Task: estimate the DFT (r2SCAN) result for an O atom (bonded to 4 Zn; 3.01 Å from the defect) at an O vacancy (charge 0; the missing O was bonded to 1 Ga and 3 Zn; nearest metals Zn at 1.3 Å, Zn at 1.6 Å, Zn at 1.8 Å, Ga at 2.3 Å and Zn at 3.3 Å) in gallium zinc oxide (amorphous, 1 Ga per 5 Zn) (remark: not checked against measurements; a learned potential made the glass; with the core hole its sign may differ).
Answer: ΔE_B(O 1s, initial state) with respect to the pristine-film O average 0.32 eV and initial-state oxygen 1s core-electron binding energy minus that of the same atom without the defect 0.00 eV

Q: What does optB88-vdW//r²SCAN+rVV10 give for the reaction O-H* + MoO2Br2 → O-MoOBr2(OH)* on amorphous Al2O3 with 7.2 OH per 100 Å² of surface (lateral cell area: 1.11 nm²) (remark: r2SCAN+rVV10 missed its lab check on barriers; one patch of a glass that a learned potential made; the slab has a lower form)?
A: The transition-state energy relative to the separated reactants is -0.75 eV.

Q: What does a mean-field microkinetic model on RPBE//rev-vdW-DF2 (worse than guessing on published processes) give for thermal ALD of RuSi on Ru/Si-terminated CsCl-type RuSi(110) from Ru(dmbd)(CO)3, then Si2H6 (doses: 10 Pa for 2 s then 100 Pa for 10 s, with 5 s purges, dmbd: 2,3-dimethylbutadiene) (remark: this model missed its lab check; growth from the precursor alone may be false; the model has no sink for the precursor's carbon, so any that stays limits growth; no growth of RuSi; that may be false, as this functional puts deposition too far uphill)?
A: The net growth per cycle of ruthenium at a deposition temperature of 400 °C is 0.00 atoms/nm² and the net growth per cycle of silicon at a deposition temperature of 400 °C is 0.00 atoms/nm².

Task: estimate the HSE06 on r²SCAN geometries result for bulk SnO2 (P42/mnm) in which Bi substitutes for 6.25 mol% of the Sn (dopant density 1.7×10²¹ cm⁻³) (periodic charge-neutral doping, pristine r2SCAN lattice constants, SOC not included) (remark: not checked against measurements).
Answer: theoretical band gap E_g of the undoped host 2.827 eV and theoretical gap between occupied and unoccupied bands of the doped supercell at the sampled k-points 0.229 eV

Task: estimate the LC-ωPBE-D3(BJ)/SMD//B3LYP-D4 result for the reaction in which H2O2 oxidizes the Si-Si bond of the silicon model cluster SiH2F-SiH3 in water (3 additional explicit water molecules, 1 M etchant, stepwise oxidation) (remark: this method missed its lab check).
Answer: activation free energy at 25 °C (largest rise from the reactants or any earlier minimum) 111.6 kJ/mol and log10 of the Eyring rate constant per bond (s⁻¹) at 25 °C and 1 M etchant -6.8

Task: estimate the RPBE ΔSCF on r²SCAN+rVV10 geometries result for a C atom (in CH3; bonded to 3 H, and to 3 W of the surface) of reacted SiMe2(NMe2)2 (split into C5H15N2Si (on W) and CH3 (on W)) on adsorbate-free W(110) (adsorption density 0.88 nm⁻²) (remark: not checked against measurements; other products may be lower).
Answer: C 1s core-level shift relative to C bonded to 3 H and Si in gas-phase SiMe2(NMe2)2 after adding the work function of the adsorbate-free surface -0.31 eV

Q: What does r²SCAN ΔSCF on r²SCAN+rVV10 geometries give for a surface Ni atom (bonded to 6 Al and 4 Ni, and to Cl of the adsorbate; 0.1 Å below the adsorbate-free surface's top heavy atom; one of 2 alike) beside adsorbed atomic Cl on bare NiAl(110) surface (adsorption density 1.08 nm⁻²) (remark: its lab check passed, but had no case like this)?
A: The Ni 2p3/2 core-level binding energy relative to E_F (calibrated against one experimental peak) is 852.42 eV, the binding energy offset of the nickel 2p3/2 photoemission peak from the substrate's own peak is -0.45 eV, the initial-state component of the Ni 2p3/2 binding energy shift with respect to the substrate line is -0.38 eV and the final-state (screening) contribution to the Ni 2p3/2 binding energy shift from the substrate line is -0.07 eV.

Task: estimate the LAK on r²SCAN geometries result for a Zn atom (bonded to 4 O; to 3 O without the defect; 3.04 Å from the defect) at an O vacancy (charge 0; the missing O was bonded to 2 In, 1 Ga and 1 Zn; nearest metals In at 1.9 Å, In at 2.2 Å, Ga at 2.4 Å, Zn at 3.0 Å and Zn at 3.4 Å) in amorphous In-Ga-Zn oxide (In:Ga:Zn = 2:1:3) (remark: such values missed their lab check; a learned potential made the glass; includes a lasting rearrangement of the glass).
Answer: ⁶⁷Zn quadrupolar coupling constant C_Q -28.3 MHz

Task: estimate the PBE0-D3(BJ) result for the gas-phase reaction Rh(thd)(CO)2 → Rh(thd)(CO) + CO (thd: 2,2,6,6-tetramethyl-3,5-heptanedionato) (remark: not checked against measurements).
Answer: ΔH_diss(298 K) of the bond 226.5 kJ/mol and reaction entropy ΔS_r (298 K, 1 bar) 163 J/(mol K)

Q: What does PBE0-D3(BJ)//ωB97X-D3(BJ) give for the gas-phase DEA reaction MoOClI + e⁻ → MoOCl + I⁻ (remark: not checked against measurements)?
A: The 0 K thermochemical threshold energy is 0.13 eV.

Task: estimate the ωB97X-D3(BJ) result for the gas-phase reaction HfCp2Cl2 + SiH3NHSiH3 → Hf(N(SiH3)2)Cp2Cl + HCl (second reactant: a molecular model of an imide bridge; surface modeled: silicon nitride).
Answer: ΔS of reaction at 1 bar and 298 K -49.6 J/(mol K) and zero-point energy correction to the reaction enthalpy -9.1 kJ/mol

Q: What does r²SCAN on rescaled PBEsol geometries give for a freestanding 1.2 nm (110) film of Co-Al compound CoAl (space group Pm-3m, cubic) (slab of 6 atomic layers, ordered H adlayer (8.9 atoms/nm²) on the top surface, 300 K, transport along [001]) (remark: not checked against measurements)?
A: The width-normalised Sharvin conductance G_Sh/W is 9.07 G₀/nm, the Sharvin conductance per unit area is 0.587 ×10¹⁵ S/m², the ballistic conductance per unit area relative to bulk is 1.41, the bulk-normalized conductivity (CRTA, same τ as bulk) is 1.11 and the ballistic conductance relative to the clean film along the same crystal direction is 0.857.

Q: What does rev-vdW-DF2 give for CH2OH adsorbate on NiSi2(111), Si-terminated (remark: this method missed its lab check)?
A: The formation energy taking CH4(g), H2O(g) and H2(g) as reference states is 0.82 eV.

Q: What does DFT (r2SCAN) give for Al occupying one Hf site in a monoclinic HfO2(010) stack with Mo(110) top and bottom electrodes and extra O at an areal density of 5.6 nm⁻² (in m-HfO2, 10.6 Å from the outermost atomic plane of the electrode at interface 2, coordinated by 7 O, 9.4×10¹³ cm⁻²) (remark: one site in one model)?
A: The defect charge q for the Fermi level at that of the electrode is -1 e, the number of electrons donated to the metal gate by the defect, Bader partitioning is -0.36, the net Bader charge of the Al atom is 2.60 e and the shortest bond length of the Al atom, to O is 1.85 angstrom.

Task: estimate the DFT (r2SCAN) result for an O atom (bonded to 1 In and 2 Ga at 1.84 to 2.18 Å) in a-InGaZnO4 (cooling rate 270 K/ps) (quenched structure 4, no defects) (remark: such values missed their lab check; a learned potential made the glass).
Answer: oxygen-17 quadrupolar coupling C_Q 5.94 MHz and electric field gradient asymmetry parameter 0.46

Q: What does RPBE-D3//r²SCAN+rVV10 give for SiH3(NMe2) adsorbed on fluorinated rutile TiO2(110), with 5.2 terminal F and 5.2 bridging F per nm² (coverage 0.87 per nm², reacted: its Si on 2 F, rearranged, and in the adsorbate 1 Si-H bond opened and 1 N-H bond formed) (remark: not checked against measurements; electrons probably enter the slab's conduction band, so it's sensitive to the cell and method; depends on the slab's thickness; the surface is metastable, as it has a lower form; other products may be lower)?
A: The energy of reactive adsorption from the gas phase, negative for exothermic adsorption is -3.25 eV.

Q: What does r²SCAN+rVV10 give for 1,3-dimethylimidazol-2-ylidene adsorbed on Si(100)-(2×1), with one H on each dimer atom (adsorbed without dissociation, 0.85/nm²) (remark: not checked against measurements)?
A: The E_ad (negative values indicate attraction to the surface) is -0.42 eV.

Task: estimate the RPBE//r²SCAN+rVV10 result for the reaction GaCH3(g) → GaCH3* (adsorption of a growth species) on H-covered GaN(0001) with a 2×2 N-adatom reconstruction (1.05 nm² slab cell) (remark: not checked against measurements; a bond of the slab itself opens).
Answer: energy of the adsorbed system relative to the separated surface and adsorbate -1.59 eV

Task: estimate the B3LYP-D4/C-PCM result for the aqueous cleavage of the Ge-Ge bond of GeF3-GeH3 (a cluster model of germanium) by HF2⁻ (3 further explicit waters, etchant at 1 mol/L, associative path) (remark: this method missed its lab check; B3LYP-D4 and ωB97M-V disagree, so the saddle may be misplaced; ωB97M-V's barriers for Ge and SiGe are far above those from measured etch rates).
Answer: Gibbs free energy rise ΔG (25 °C, between the two barrier-defining points of ωB97M-V) 163.7 kJ/mol

Task: estimate the scalar-relativistic r²SCAN result for a single gas-phase pair of neutral B and Te atoms (zero of energy at infinitely separated atoms, lowest electronic state obtained) (remark: not checked against measurements).
Answer: pair potential V(r) at r = 1 Å 52.73 eV, pair potential V(r) at r = 1.1 Å 33.84 eV, pair potential V(r) at r = 1.2 Å 20.69 eV, pair potential V(r) at r = 1.3 Å 11.53 eV, pair potential V(r) at r = 1.4 Å 5.289 eV and pair potential V(r) at r = 1.5 Å 1.162 eV

Q: What does r²SCAN + Boltzmann transport with a constant relaxation time give for Y5Ge4 (yttrium germanide) (space group Cmce, orthorhombic) (r2SCAN-relaxed structure, b < c < a) (remark: this method missed its lab check on Hall coefficients for a constant mean free path; so anisotropic that a polycrystal's value can lie far from the mean)?
A: The ordinary low-field Hall coefficient R_H for B ∥ a at 295 K (negative for electrons) is 15.7 ×10⁻¹⁰ m³/C, the ordinary low-field Hall coefficient R_H for B ∥ b at 295 K (negative for electrons) is 3.18 ×10⁻¹⁰ m³/C, the low-field ordinary Hall coefficient R_H at 295 K for B ∥ c is 9.12 ×10⁻¹⁰ m³/C and the ordinary Hall coefficient R_0 in the weak-field limit at 295 K, averaged over directions (negative for electron-like carriers) is 9.34 ×10⁻¹⁰ m³/C.

Q: What does r²SCAN+rVV10 give for Dy:ZrO2 in the antipolar Pbca phase, 6.25 cation% Dy, with compensating V_O on 1.56% of O sites (zero pressure, one Zr30Dy2O63 SQS)?
A: The average effective coordination number of Dy is 6.4, the average bond length of Dy is 2.270 angstrom, the average effective coordination number of Zr is 6.7, the average bond length of Zr is 2.147 angstrom, the average effective coordination number of O is 3.4 and the average bond length of O is 2.150 angstrom.

Task: estimate the transition-state theory on rev-vdW-DF2//r²SCAN+rVV10 result for the reaction [C5H14NSi]* + Ru(EtCp)2 → EtCp* + [C5H14NSi]Ru(EtCp)* (Ru(EtCp)2 = bis(ethylcyclopentadienyl)ruthenium) at a full inhibitor layer of (dimethylamino)trimethylsilane (bound by SiMe3(NMe2) → SiC5H14N* + ½ H2; 1.9 per nm²) on clean ruthenium (0001) surface (surface cell area 1.57 nm², p = 10 Pa) (remark: not checked against measurements; from a constrained structure, not a true saddle; the final products' energy is unknown; with estimated vibrations).
Answer: log10 of the site-normalised net rate (s⁻¹) at 150 °C, parallel reactions not considered -54.1, log10 of the site-normalised net rate (s⁻¹) at 250 °C, parallel reactions not considered -44.1 and log10 of the site-normalised net rate (s⁻¹) at 350 °C, parallel reactions not considered -37.3

Q: What does DFT (r2SCAN) give for an O atom (bonded to 1 In and 3 Zn; 3.64 Å from the defect) at an O vacancy (charge +2; the missing O was bonded to 2 In and 1 Ga; nearest metals In at 2.2 Å, Ga at 2.5 Å, Zn at 3.2 Å, Zn at 3.3 Å and In at 3.3 Å) in amorphous In-Ga-Zn oxide (In:Ga:Zn = 5:1:6) (remark: such values missed their lab check; a learned potential made the glass; includes a lasting rearrangement of the glass; the sign means little, as η is near 1)?
A: The oxygen-17 quadrupolar coupling C_Q is -1.98 MHz and the electric field gradient asymmetry parameter is 0.98.

Q: What does rev-vdW-DF2 give for C6H6 adsorbed on Mo(110)?
A: The shortest C–Mo bond length between adsorbate and surface is 2.20 angstrom and the largest C-C bond length inside the adsorbate is 1.46 angstrom.

Q: What does HISS give for F-doped amorphous In-Ga-O (one F_O, In:Ga = 1:1) (E_F at CBM, vs. ½F2 and ½O2, original O-site coordination: 1 Ga (2.02 Å) + 3 In (2.09, 2.17, 2.33 Å)) (remark: a learned potential made the glass; not checked against measurements; one site in one model)?
A: The defect formation energy, q = +1 is 0.01 eV.

Q: What does PBEsol on r²SCAN geometries give for amorphous Al2O3 with one added Sc atom (Fermi energy at midgap) (remark: not checked against measurements; a learned potential made the glass)?
A: The most stable charge state is 3 e.

Task: estimate the B2GP-PLYP-D3(BJ)//ωB97X-D3(BJ) result for gaseous N2F4 (name: tetrafluorohydrazine) (remark: not checked against measurements).
Answer: adiabatic electron affinity (AEA) with the anion as a loose complex of fragments 2.16 eV and anion vertical detachment energy (anion consists of loosely bound fragments) 5.26 eV

Task: estimate the hybrid DFT (HSE06) result for As replacing O (As_O) in monoclinic HfO2 (oxygen site having 3 hafnium neighbours, mean distance 2.08 Å, excess of spin-up over spin-down worth 1 μB at charge +2 and 0 μB at charge +1, charge +1 relaxed to a metastable form) (remark: it has rearranged away from the named sites; one charge is never the lowest (negative U); such values missed their lab check).
Answer: ΔE_rel at q = +2, initial geometry q = +1 0.91 eV, Huang–Rhys factor S for relaxation in charge state +2 from the geometry of charge state +1 23, effective mode energy in charge state +2, one-dimensional +2/+1 configuration coordinate 33 meV, ΔE_rel at q = +1, initial geometry q = +2 0.94 eV, Huang–Rhys factor S for relaxation in charge state +1 from the geometry of charge state +2 23 and effective mode energy in charge state +1, one-dimensional +2/+1 configuration coordinate 33 meV

Q: What does DFT (r2SCAN) give for CrB-type NbB (lattice parameters ordered b > a > c)?
A: The a is 3.298 angstrom, the b is 8.745 angstrom and the unit-cell edge length c is 3.167 angstrom.
Experiment gives NbB (Cmcm) a = 3.297, b = 8.722, c = 3.165 Å (on the paper's own axes).

Q: What does LAK on r²SCAN geometries give for a Ga atom (bonded to 4 O; 3.62 Å from the defect) at an O vacancy holding one H (charge +1; as H on metal; the missing O was bonded to 2 In, 1 Ga and 1 Zn; nearest metals Ga at 2.0 Å, In at 2.3 Å, In at 2.5 Å, Zn at 2.5 Å and In at 3.4 Å) in In-Ga-Zn oxide (amorphous, 5:1:3 metal atomic ratio) (remark: such values missed their lab check; a learned potential made the glass)?
A: The gallium-71 quadrupolar coupling C_Q is 13.0 MHz.

Q: What does TASK give for near-interface H interstitial in the o-HfO2(100)/a-SiO2 stack (distance to interface 2 = 0.8 Å, in a-SiO2, CN(O) = 1 at q = +1, CN(Hf) = 2 at q = -1) (remark: one site in one model; one charge is only metastable; the H stays a proton, with its electrons on the stack's own atoms; the same calculation in HSE06 missed its lab check)?
A: The ε(+1/0) − E_VBM (orthorhombic HfO2) is 6.01 eV.